Calculated properties

With r²SCAN+rVV10, we obtain for ZnNa2SiSe4 in I-42m an atomic volume of 22.2 Å³ per atom.
Calculations on CdSi2As3I in Ama2 with r²SCAN+rVV10 yield an atomic volume of 24.3 Å³ per atom.
With r²SCAN+rVV10, we obtain for intermetallic RbPt3In5Ga in R-3m an atomic volume of 25.2 Å³ per atom.
With PBEsol, we obtain for ZnIr6RuMg3P6 in R-3m an atomic volume of 14.1 Å³ per atom.
Calculations on GaNaKRbCl6 in P2_1 with r2SCAN yield an atomic volume of 27.4 Å³ per atom.
With r²SCAN+U, we obtain for vanadium oxide (V2O5) in P4/n (no spin) an atomic volume of 12.6 Å³ per atom. In the lab, V2O5 (Pmmn) shows a volume of 12.80 Å³/atom (292 K, diffraction).
Calculations on cesium copper indium telluride (Cs2Cu3InTe4) in Ibam with r²SCAN+rVV10 yield an atomic volume of 29.8 Å³ per atom.
With r²SCAN+D4, we obtain for Y6N2H4As5 in C2/m an atomic volume of 19.1 Å³ per atom.
With r²SCAN+rVV10, we obtain for Ta3AsS6 in P6_322 an atomic volume of 18.6 Å³ per atom.
With r2SCAN, we obtain for Ga3Cu6Zr17Sc2Si25S4 in Amm2 an atomic volume of 16.6 Å³ per atom.
Calculations on radium tungsten sulfide (RaWS4) in P4/nbm with r2SCAN yield an atomic volume of 33.5 Å³ per atom.
With r2SCAN, we obtain for strontium beryllium fluoride (SrBeF4) in I4_1/a an atomic volume of 12.2 Å³ per atom.